First-principles data

Tantalum-site gallium in KTaO₃ (KTO) [Pm3̄m] (1 in 8) was studied in LDA (remark: doubtful: it includes the strain energy of another functional's geometry), where its substitution energy equals 8.45 eV. Within MS-B86bl, SrLaIn [P6₃/mmc] is found to have a theoretical gap between filled and empty levels of 0.000 eV. Sc₂TeSe [P6̄m2] was studied in PET-OMat-S (machine-learned potential), where its elastic constant C44 equals 60.23 GPa, its Poisson's ratio (Hill average) equals 0.285, its longitudinal speed of sound in a polycrystal equals 4.632 km/s, its transverse speed of sound in a polycrystal equals 2.542 km/s and its elastic Debye temperature equals 295.7 K. When undoped ZrTiO4 (alloy, Pbcn) is measured, the band gap is 3.65 eV (diffuse reflectance at room temperature). A neutral O vacancy (next to 2 Ti and 1 Zr) in ZrTiO4 [I41md] (36-atom cell) was studied in vdW-DF-C09, where its theoretical widest gap near the Fermi level equals 2.578 eV and its theoretical gap between filled and empty levels equals 0.000 eV. The (001) surface of Au₃In₂Bi₂ [C2/m] (5.7 Å film) was studied in r²SCAN, where its density of states within about 0.2 eV of the Fermi level equals 0.308 states/eV per atom. A 2D form of Re₂SeTe₃ [P1̄] (2 layers) was studied in r²SCAN+D3(BJ), where its electron affinity equals 3.97 eV. The (010) surface of In₂Te [C2/m] (10.9 Å film) was studied in GGA-PBEsol, where its surface energy equals 0.35 J/m². Within HSE12, the (101) surface of Y2ScAu2 [P4/mbm] (11.8 Å film) is found to have a density of states within about 0.2 eV of the Fermi level of 0.834 states/eV per atom. Iron-site palladium in D019 Fe₃Ga (1 in 18) was studied in HISS, where its density of states within about 0.4 eV of the Fermi level equals 0.274 states/eV per atom, its spin polarisation near the Fermi level equals -21.09 %, its net spin moment of the cell equals 48.39 μB and its largest spin moment on one atom equals 3.135 μB. Nb9Pd25Au2 [Immm] (middle pair) was studied in r²SCAN, where its density of states within about 0.4 eV of the Fermi level equals 0.493 states/eV per atom and its interaction energy of the pair (negative for attraction) equals -0.009 eV. Within HSE06+D3(BJ), a neutral selenium-on-gallium antisite (next to 1 Al and 3 Te) in GaAlTeSe [P3m1] (48-atom cell) (remark: doubtful: the moment doesn't fit the electron count, so bands are partly filled on this k-mesh) is found to have a theoretical widest gap near the Fermi level of 0.678 eV, a theoretical gap between filled and empty levels of 0.000 eV, a net spin moment of the cell of 0.500 μB and a largest spin moment on one atom of 0.238 μB. Within GGA-PBEsol, the (100) surface of MgInAl [P4/nmm] (7.7 Å film) (remark: doubtful) is found to have a density of states within about 0.2 eV of the Fermi level of 0.530 states/eV per atom. The (001) surface of LiAlH₄ (lithium aluminium hydride) [I4₁/a] (5.2 Å film) was studied in PET-OMAD-S (machine-learned potential), where its surface energy equals 0.24 J/m². Within HSE06, indium-site magnesium (next to 4 P) in In₅Ga₃P₆Sb₂ [Fmm2] (1 in 10) is found to have a theoretical widest gap near the Fermi level of 1.152 eV and a theoretical gap between filled and empty levels of 0.000 eV. Within SOGGA, SrNi2As2O8 [R-3] is found to have a theoretical widest gap near the Fermi level of 1.026 eV and a theoretical gap between filled and empty levels of 1.026 eV. Within r²SCAN, titanium-site manganese in Ti₂Mo₃Si₃ [C2/c] (1 in 8) is found to have a density of states within about 0.4 eV of the Fermi level of 0.581 states/eV per atom, a spin polarisation near the Fermi level of 1.07 %, a net spin moment of the cell of 2.471 μB and a largest spin moment on one atom of 3.285 μB.